Computed values

[HSE] SrRhAl4Si2 (P4/mmm, No. 123), Ga-on-Al substitution (Ga_Al), 1/16 substitution: substitutional energy = 0.32 eV
[r²SCAN] VIrO5 (C2/c, No. 15): a-axis length = 7.634 Å, unit cell dimension b = 7.623 Å, lattice parameter c = 7.208 Å
[HSE] TiNbRh6In4 (I4/mmm): computed bandgap energy = 0.00 eV
[MACE-MPA-0 (machine-learned potential)] Sc3FeSi3 (C2/m, No. 12), Ti-on-Sc substitution (Ti_Sc) (10-fold site), 1/18 substitution: substitutional energy = 0.32 eV
[HSE06+D3(BJ)] AsP (C2/m) (remark: doubtful: it includes the strain energy of another functional's geometry): E_form = 0.14 eV atom⁻¹
[r²SCAN] ordered Cd0.625Zn0.375Se0.25Te0.75 (R3m, No. 160), neutral vacant Cd site (Va_Cd) (site 1 of 5), 48-atom host supercell (remark: doubtful): total magnetic moment per cell = 0.447 μ_B, maximum spin magnetic moment on a single atom = 0.055 μ_B
[r²SCAN] V4AuC3 (P63/mmc): E_form = -0.55 eV atom⁻¹
[PBEsol+DMFT] Ti3VTe6 (R-3, No. 148): maximum PM-phase persistent d-shell moment = 2.283 μ_B, largest instantaneous d-shell magnetic moment = 2.715 μ_B
[r²SCAN+SOC] Pt6Ag5 (100) (C2/m, No. 12), 14.7 Å slab: average DOS within approximately ±0.2 eV of the Fermi level = 0.735 states/eV per atom
[GGA-PBEsol] ordered Hg0.5Zn0.5Se0.25Te0.75 (P3m1, No. 156): lowest zone-centre optic mode frequency (negative when imaginary) = 20.45 cm^-1
[GGA-PBEsol] SrTe (11-20) (P63/mmc, No. 194), 11.5 Å slab: computed direct gap E_g,dir = 1.717 eV [measured: bulk SrTe (Fm-3m): smallest direct gap = 3.6 eV (optical spectroscopy)]
[HSE12] Mg3MnO4 (100) (I4/mmm, No. 139), 8.5 Å slab (remark: not the ground state; doubtful: this k-mesh is coarse for a metal): VBM depth below vacuum = 3.77 eV
[r²SCAN] HfRh2Zn (P4/mmm), neutral C interstitial, 32-atom cell: largest host-atom relaxation distance = 0.272 Å
[HSE] B3 BeTe, Cr-on-Be substitution (Cr_Be), 1/27 substitution: computed max. energy gap near E_F = 1.102 eV, total magnetic moment per cell = 4 μ_B, maximum spin magnetic moment on a single atom = 3.678 μ_B [measured: undoped BeTe (F-43m): band gap = 2.8 eV]
[DFT-LDA] Ag2Cu7 (I4/mmm), (110) surface, 3.9 Å film: vacuum work function = 5.07 eV
[HSE] Cu2ZnSnSe4 (I-42m, No. 121), P-on-Sn substitution (P_Sn), 1/4 substitution: computed E_LUMO − E_HOMO = 0.000 eV
[GGA-PBEsol] RuNi2Cu2 (R-3m, No. 166): a-axis length = 2.551 Å, lattice parameter c = 30.55 Å, density = 9.996 g/cm^3, mean nearest-neighbour distance = 2.500 Å, minimum nearest-neighbour distance = 2.492 Å
[r²SCAN+D3(BJ)] LaOsGe3 (100) (I4mm, No. 107), 13.2 Å slab: vacuum work function = 4.16 eV
[HSE] RaCd2Sb2 (P-3m1, No. 164), In-on-Cd substitution (In_Cd), 1/12 substitution (remark: doubtful: it includes the strain energy of another functional's geometry): substitutional energy = 0.66 eV
[r²SCAN] ordered Zr3In0.75Ga0.25 (P4/mmm, No. 123), neutral Zr on the In site (Zr_In) (site 1 of 2), 32-atom host supercell: average DOS within approximately ±0.4 eV of the Fermi level = 0.949 states/eV per atom
[DD-r²SCANH] HgZnC4N4Se4 (I-4), B substituting for C, 1 in 8 (remark: doubtful): computed max. energy gap near E_F = 2.358 eV
[HISS] BaTlSb (10-10) (P63mc, No. 186), 4.2 Å slab: VBM depth below vacuum = 3.89 eV
[DFT-LDA] AgHg2AlS4 (100) (I-42m, No. 121), 8.6 Å slab: electron affinity χ = 4.91 eV
[r²SCAN] Ta2InSe2S2 (Cm, No. 8), neutral Se on the In site (Se_In), relative to the pure elements, supercell of 35 atoms: energy of formation = 0.56 eV